Computed values

When Pb2SnF6 [P2/c] is calculated with r2SCAN, the formation enthalpy is -2.52 eV atom⁻¹. When Na2MgGeO4 [I-4] is calculated with r2SCAN, the formation enthalpy is -2.20 eV atom⁻¹. When BrK [No. 221] is calculated with r2SCAN+rVV10, the formation enthalpy is -1.95 eV atom⁻¹. As measured, BrK (B1, Fm-3m) has a formation enthalpy of -393.8 kJ/mol (298.15 K). When HfO4Ti [No. 30] is calculated with r2SCAN, the formation enthalpy is -3.56 eV atom⁻¹. Measurements on HfO4Ti (orthorhombic alpha-PbO2 type, disordered, Pbcn) find a formation enthalpy of -2034 kJ/mol (powder, 298 K, oxide-melt solution calorimetry with tabulated oxide enthalpies).